Calculated properties

formula; space group; system; measured; theory; remark; result
Ta2Mo2Se5Te3; P3m1; -; -; r2SCAN+rVV10; -; "cell parameter a 3.465 Å; unit cell dimension c 26.92 Å"
ScIn₂N₃; #164; Mg atom occupying a Sc lattice site (Mg_Sc), 1 out of 4; -; r²SCAN; -; "cell parameter a 3.258 Å; unit cell dimension c 7.920 Å; ⟨dNN⟩ (dopant site, 6-fold coordination) 2.277 Å; lattice volume change on a per-atom basis -0.541 %"
TiNb₂Ga₄; #139; Hf atom occupying a Ti lattice site (Hf_Ti), 1 out of 4; -; r²SCAN; -; "cell parameter a 6.502 Å; unit cell dimension c 5.530 Å; ⟨dNN⟩ (dopant site, 4-fold coordination) 2.826 Å; lattice volume change on a per-atom basis 0.393 %"
TaP (tantalum phosphide); #109; Sc atom occupying a Ta lattice site (Sc_Ta), 1 out of 18; -; r²SCAN; -; "cell parameter a 3.333 Å; unit cell dimension c 11.43 Å; ⟨dNN⟩ (dopant site, 6-fold coordination) 2.572 Å; lattice volume change on a per-atom basis 0.701 %"
Cu₂C₃S₃; #2; Be atom occupying a Cu lattice site (Be_Cu) (site 2 of 3), 1 out of 8; -; GGA-PBEsol; -; "cell parameter a 3.819 Å; lattice parameter b 8.217 Å; unit cell dimension c 8.333 Å; ⟨dNN⟩ (dopant site, 4-fold coordination) 2.164 Å; lattice volume change on a per-atom basis -0.561 %"
Ba₂YHfO₆; #225; -; -; r²SCAN; -; cell parameter a 8.595 Å
Ga₃Al₄P₇; #44; -; -; r²SCAN; -; "cell parameter a 3.868 Å; lattice parameter b 27.06 Å; unit cell dimension c 5.465 Å"
ScHCl; #166; Lu atom occupying a Sc lattice site (Lu_Sc), 1 out of 8; -; r2SCAN+D3(BJ); -; "cell parameter a 3.487 Å; unit cell dimension c 26.40 Å; ⟨dNN⟩ (dopant site, 4-fold coordination) 2.107 Å; lattice volume change on a per-atom basis 1.422 %"
beta-diniobium carbide; #162; -; a = 5.417, c = 4.972 Å (hexagonal); r²SCAN; -; "cell parameter a 5.431 Å; unit cell dimension c 4.948 Å"
W₂Mo₂S₅Te₃; #156; Ta atom occupying a W lattice site (Ta_W) (next to 6 S), 1 out of 6; -; r2SCAN+rVV10; -; "cell parameter a 3.318 Å; unit cell dimension c 25.94 Å; ⟨dNN⟩ (dopant site, 6-fold coordination) 2.470 Å; lattice volume change on a per-atom basis 0.298 %"
ScCu2Al; Fm-3m; W substituting for Sc, 1 in 8; -; r²SCAN; -; "cell parameter a 6.134 Å; ⟨dNN⟩ (dopant site, 8-fold coordination) 2.587 Å; lattice volume change on a per-atom basis -1.457 %"
MnFe₆Ni₇; #123; Au atom occupying a Ni lattice site (Au_Ni) (site 2 of 4), 7.14% Au-doped; -; GGA-PBEsol; -; "cell parameter a 2.480 Å; unit cell dimension c 25.02 Å; ⟨dNN⟩ (dopant site, 12-fold coordination) 2.585 Å; lattice volume change on a per-atom basis 2.862 %"
ScPt₆Al; #123; Ag atom occupying a Pt lattice site (Ag_Pt) (next to 4 Al and 8 Pt), 1 out of 24; -; r²SCAN; -; "cell parameter a 3.955 Å; unit cell dimension c 7.822 Å; ⟨dNN⟩ (dopant site, 12-fold coordination) 2.783 Å; lattice volume change on a per-atom basis 0.412 %"
Cd₃Zn₂SeTe₄; #8; -; -; GGA-PBEsol; -; "cell parameter a 7.622 Å; lattice parameter b 4.414 Å; unit cell dimension c 18.23 Å; volumetric mass density 5.779 g/cm³; nearest-neighbor distance averaged over all atoms 2.662 Å; mean bond length at the Zn site for 4-fold coordination 2.659 Å"
Ag₃Ga₂Al₆; #166; -; -; r²SCAN; -; "cell parameter a 2.911 Å; unit cell dimension c 74.00 Å"
WNiAl₂; #225; Zn atom occupying a Ni lattice site (Zn_Ni), 1 out of 8; -; r²SCAN; -; "cell parameter a 6.033 Å; ⟨dNN⟩ (dopant site, 8-fold coordination) 2.697 Å; lattice volume change on a per-atom basis 1.011 %"
K2MgGeS4; I-42m; -; -; HSE; -; "cell parameter a 7.790 Å; unit cell dimension c 6.412 Å; volumetric mass density 2.590 g/cm³; nearest-neighbor distance averaged over all atoms 2.506 Å; minimum interatomic distance 2.230 Å"
LaAg₂Zn; #166; -; -; r²SCAN; -; "cell parameter a 4.620 Å; unit cell dimension c 14.69 Å; volumetric mass density 7.707 g/cm³; nearest-neighbor distance averaged over all atoms 2.833 Å; minimum interatomic distance 2.745 Å"
YZr₄N₄; #87; -; -; r²SCAN; -; "cell parameter a 7.430 Å; unit cell dimension c 4.567 Å; volumetric mass density 6.715 g/cm³; nearest-neighbor distance averaged over all atoms 2.234 Å; minimum interatomic distance 2.212 Å"
Y₂ScTe₂; #127; -; -; r²SCAN; -; "cell parameter a 8.118 Å; unit cell dimension c 4.034 Å"
melanothallite (Cu₂OCl₂); -; -; a = 7.448, b = 9.599, c = 9.689 Å (293 K, diffraction, on the paper's own axes); r²SCAN; doubtful; "cell parameter a 7.564 Å; lattice parameter b 9.606 Å"
FeB₄O₇; #63; -; a = 10.883 Å (single crystal, single-crystal diffraction, on the paper's own axes); r²SCAN; -; "cell parameter a 10.82 Å; lattice parameter b 6.564 Å; unit cell dimension c 5.182 Å"
Ni3AgAl4; P4/mmm; -; -; r²SCAN; -; "cell parameter a 2.880 Å; unit cell dimension c 12.37 Å"
Cu₂AsO₄; #141; -; -; r²SCAN; -; "cell parameter a 5.616 Å; unit cell dimension c 10.12 Å"
MgTaRh2; I4/mmm; -; -; r²SCAN; -; "cell parameter a 4.250 Å; unit cell dimension c 6.733 Å; volumetric mass density 11.22 g/cm³; nearest-neighbor distance averaged over all atoms 2.711 Å; minimum interatomic distance 2.711 Å"
Nb₆MoCr; #139; Cu atom occupying a Cr lattice site (Cu_Cr), 1 out of 4; -; r²SCAN; -; "cell parameter a 4.552 Å; unit cell dimension c 13.05 Å; ⟨dNN⟩ (dopant site, 8-fold coordination) 2.795 Å; lattice volume change on a per-atom basis 0.274 %"
La₂Pd₂Sn; #127; -; -; r²SCAN; -; "cell parameter a 7.946 Å; unit cell dimension c 3.928 Å; volumetric mass density 8.161 g/cm³; nearest-neighbor distance averaged over all atoms 2.930 Å; minimum interatomic distance 2.814 Å"
WTi2SiC4; Pm; -; -; r²SCAN; -; "cell parameter a 5.761 Å; lattice parameter b 3.224 Å; unit cell dimension c 10.63 Å; volumetric mass density 5.985 g/cm³; nearest-neighbor distance averaged over all atoms 1.949 Å; lattice angle β of the conventional cell 91.43 °"
TaNbCN; #156; -; -; r²SCAN; -; "cell parameter a 2.999 Å; unit cell dimension c 5.734 Å"
Co₂Al₅; #194; Ga atom occupying a Co lattice site (Ga_Co) (12-fold site), 1 out of 8; -; r²SCAN; -; "cell parameter a 7.702 Å; unit cell dimension c 7.544 Å; ⟨dNN⟩ (dopant site, 12-fold coordination) 2.683 Å; lattice volume change on a per-atom basis 2.787 %"
V₅S₄; #87; -; a = 8.988, c = 3.224 Å (diffraction); GGA-PBEsol; -; "cell parameter a 8.861 Å; unit cell dimension c 3.117 Å; volumetric mass density 5.197 g/cm³; nearest-neighbor distance averaged over all atoms 2.321 Å; mean bond length at the V site for 7-fold coordination 2.445 Å"
Rb₃MgH₅; #140; Ga atom occupying a Mg lattice site (Ga_Mg), 1 out of 4; -; r²SCAN; -; "cell parameter a 7.932 Å; unit cell dimension c 12.22 Å; ⟨dNN⟩ (dopant site, 4-fold coordination) 1.602 Å; lattice volume change on a per-atom basis 0.538 %"